We ran PBEsol on the (001) surface of VO (P4/nmm) (13.4 Å film) (remark: doubtful) and found that its largest single-site spin moment (m_max) is 1.242 μ_B. When a neutral vacant O site (next to 1 Te) in SrTeO4 (C2/c) (24-atom supercell, elemental reference states) is calculated with r2SCAN, the E_form is 1.73 eV. When Cd3SSe2 (P6_3mc) is calculated with PET-OMAD-S (machine-learned potential), the ΔH_f is -0.58 eV/atom. We ran r²SCAN+rVV10 on In7NiSe8 (Cm) (far pair) (remark: doubtful: the moment doesn't fit the electron count, so bands are partly filled on this k-mesh) and found that its theoretical occupied-unoccupied gap is 0.000 eV. We ran HSE06 on Ba2ScRuO6 (Fm-3m) (remark: not the ground state) and found that its DOS near E_F (about ±0.4 eV) is 0.000 states/eV per atom and its largest single-site spin moment (m_max) is 1.817 μ_B. Measurements on it find an ordered moment of 2.04 μB (for Ru, 3 K, neutron powder diffraction). When a Hf substitutional on Sc in CaScPt2Ga2 (P-3m1) (1/6 substitution) is calculated with PBEsol, the DOS near E_F (about ±0.4 eV) is 0.581 states/eV per atom. When La10N2O4Se7S (Cm) is calculated with r2SCAN, the harmonic average of the effective mass of holes over crystal directions is 2.137 mₑ and the enthalpy of mixing ΔH_mix from the C2/m end members La5NO2S4 and La5NO2Se4 is -5.301 meV/atom. We ran PBEsol on the (100) ThPd2Ge2 surface (I4/mmm) (thickness t = 4.3 Å) and found that its surface energy σ is 1.46 J/m2. We ran WC on the (110) VWSn surface (I4/mmm) (thickness t = 4.5 Å) (remark: doubtful: it includes the strain energy of another functional's geometry) and found that its surface energy σ is 2.05 J/m2. We ran HISS on the (100) MgTiO3 surface (P-1) (thickness t = 20.1 Å) and found that its conduction band minimum below the vacuum level is 1.16 eV. When P substituting for Ge in Mg2GeO4 (Fd-3m) (1 in 8) is calculated with r2SCAN (remark: doubtful), the net spin magnetisation per cell is 0.405 μ_B and the largest single-site spin moment (m_max) is 0.012 μ_B. We ran vdW-DF2 on a neutral vacant Ge site (site 5 of 12) in SnGe6Si (Cm) (supercell of 32 atoms) and found that its DOS near E_F (about ±0.4 eV) is 0.162 states/eV per atom.